Experiment gives unstrained HgSe (zinc blende, F-43m) a hole mass of 0.78 m_e. When cinnabar-type HgSe (P3221) (+1.2% shear strain between [11-20] and [1-100]) is calculated with optB88-vdW, the harmonic mean of the directional hole effective masses is 2.772 m_0.
We ran HSE06+D3(BJ) on C5H5NTe3 (P-1) (+2.4% (001) biaxial strain, out-of-plane dimension fixed) and found that its calculated bandgap energy is 0.80 eV.
We ran r2SCAN meta-GGA on Ba2O6YZr (C2/m) (ε_biax = +2.25% in the (010) plane) and found that its cell parameter a is 10.76 Å, its lattice parameter b is 5.964 Å, its lattice parameter c is 6.247 Å, its crystallographic density Dx is 5.598 g/cc, its avg. NN distance rNN is 2.265 Å and its shortest center-to-vertex distance in the Zr coordination polyhedron is 2.101 Å.
We ran DFT (PBEsol) on Au2CuSn3 (R-3c) and found that its heat of formation is -0.16 eV/atom.
We ran DFT (PBEsol) on NV2Zr (P4/nmm) (remark: without LO-TO splitting) and found that its highest optical phonon frequency at Γ is 544 cm^-1.
We ran PET-OMat-S (machine-learned potential) on chalcopyrite CdSnP2 (I-42d) (-1% biaxial strain in the (100) plane) and found that its strain energy Es is 1.236 meV/atom and its mean in-plane stress σ∥ (positive = tensile) is -0.788 GPa.
We ran MS1 on As3B6InN4 (Imm2) (ε_biax = -0.8% in the (010) plane) and found that its density of states within about 0.4 eV of the Fermi energy is 0.052 states/eV per atom.
In experiments on PdS2 (Pbca), the formation enthalpy is -81 kJ/mol, or -0.28 eV/atom (298 K, thermochemical tables). When 1T-PdS2 (P-3m1) is calculated with r²SCAN+D3(BJ), the heat of formation is -0.31 eV/atom.
When F12MnSnTl4 (R-3m) (at a pressure of 6 GPa) is calculated with SevenNet-0 (machine-learned potential), the atomic volume is 15.1 A^3/atom.
We ran HSE12s on Mo4TaN4 (I4/m) and found that its calculated bandgap energy is 0.00 eV.
We ran DFT (PBEsol) on Mg3MnO4 (Pmmm) (+1.6% (010) biaxial strain, out-of-plane dimension fixed) and found that its avg. NN distance rNN is 2.124 Å, its shortest center-to-vertex distance in the Mn coordination polyhedron is 2.129 Å and its distance from manganese to the furthest atom in its first coordination sphere is 2.216 Å.
We ran MACE-MPA-0 (machine-learned potential) on Cl6CsTaTl (P3m1) (ε_biax = -3% in the (0001) plane) (remark: doubtful: it relaxed to a cell whose proportions differ from the given one's by over 8%) and found that its atomic volume is 32.3 A^3/atom.
When Co4MnPd (Cm) is calculated with MACE-MPA-0 (machine-learned potential), the heat of formation is 0.09 eV/atom.
We ran MACE-MPA-0 (machine-learned potential) on CoPt2Si4Ti2 (P-3m1) (remark: without LO-TO splitting) and found that its highest optical phonon frequency at Γ is 300 cm^-1.
We ran MS1 on AgAsAu2S4 (Pmn21) and found that its calculated bandgap energy is 1.06 eV.
When Hf4In5Pt2 (P2/m) is calculated with r2SCAN meta-GGA, the density of states within about 0.4 eV of the Fermi energy is 0.443 states/eV per atom.